{"compound": "Mo2Se3Te", "space_group": "Pmc21", "system": "sheet, 2 layers", "method": "GLLB-SC", "calculated smallest direct gap [eV]": 1.399, "experiment": "Mo2Se3Te (alloy, P63/mmc): optical gap 1.42 eV (1 layer, photoluminescence peak)"}
{"compound": "SnPtS4", "space_group": "P2/m", "method": "HSE06@PBE", "calculated smallest direct gap [eV]": 1.661}
{"compound": "HfO2", "space_group": "P42/nmc", "system": "(100) surface, 5.3 Å film", "method": "PBEsol", "calculated smallest direct gap [eV]": 2.477, "experiment": "bulk HfO2 (monoclinic, P21/c): smallest direct gap 5.61 eV (powder, 300 K, diffuse reflectance)"}
{"compound": "aluminum orthophosphate (AlPO4)", "space_group": "P2_1", "method": "HSE06@PBE", "calculated smallest direct gap [eV]": 7.239}
{"compound": "Bi2InSbTe6", "space_group": "Pm", "system": "freestanding sheet, 2 layers", "method": "PBEsol+D3(BJ)", "remark": "doubtful: the gap is so narrow that the bands may be crossed or inverted", "calculated smallest direct gap [eV]": 0.486}
{"compound": "indium(II) telluride (InTe)", "space_group": "C2/m", "system": "(110) slab, 8.3 Å film", "method": "HSEsol", "calculated smallest direct gap [eV]": 1.317, "experiment": "bulk InTe (I4/mcm): band gap 0.22 eV (polycrystal, optical absorption)"}
{"compound": "α-quartz GeO2", "space_group": "P3221", "system": "(0001) surface, 5.8 Å film", "method": "HSE06@PBE", "calculated smallest direct gap [eV]": 3.794, "experiment": "bulk GeO2 (hexagonal, quartz type, P3121): band gap 6.6 eV"}
{"compound": "Cs2KRbS6", "space_group": "Cm", "system": "(010) slab, 7.6 Å film", "method": "HSE06@PBE", "calculated smallest direct gap [eV]": 2.752}
{"compound": "In2GaPAs2", "space_group": "Imm2", "system": "(010) slab, 4.2 Å film", "method": "PBE+D3", "calculated smallest direct gap [eV]": 1.112}
{"compound": "wurtzite ZnTe", "space_group": "P63mc", "system": "(11-20) surface, 8.6 Å film", "method": "HSE06@PBE", "calculated smallest direct gap [eV]": 2.976, "experiment": "ZnTe (P63mc): optical gap 3.13 eV (nanostructure, 1.5 nm, (11-20) face, UV-Vis absorption)"}
{"compound": "thortveitite-type indium pyrosilicate", "system": "(110) slab, 15.7 Å film", "method": "HSE06@PBE", "calculated smallest direct gap [eV]": 4.070}
{"compound": "HgS", "system": "(110) film, about 12 Å thick", "method": "HSE06@PBE", "calculated smallest direct gap [eV]": 1.147}
{"compound": "zinc blende aluminium antimonide", "system": "(110) slab, 8.7 Å film", "method": "HSE06@PBE", "calculated smallest direct gap [eV]": 1.768, "experiment": "bulk AlSb (zincblende, F-43m): smallest direct gap 2.22 eV"}
{"compound": "GaAlO3", "space_group": "R3c", "system": "(11-20) slab, 9.9 Å film", "method": "HSE06@PBE", "calculated smallest direct gap [eV]": 3.793, "experiment": "GaAlO3 (alloy, R-3c): band gap 6.45 eV (film, XPS energy-loss onset)"}
{"compound": "CsCNS", "space_group": "Pnma", "system": "(100) slab, 8.2 Å film", "method": "HSE06@PBE", "calculated smallest direct gap [eV]": 5.098}
{"compound": "trigonal Te", "space_group": "P3121", "system": "(0001) surface, 11.9 Å film", "method": "LDA", "calculated smallest direct gap [eV]": 0.468, "experiment": "bulk Te (P3121): band gap 0.32 eV (300 K, direct)"}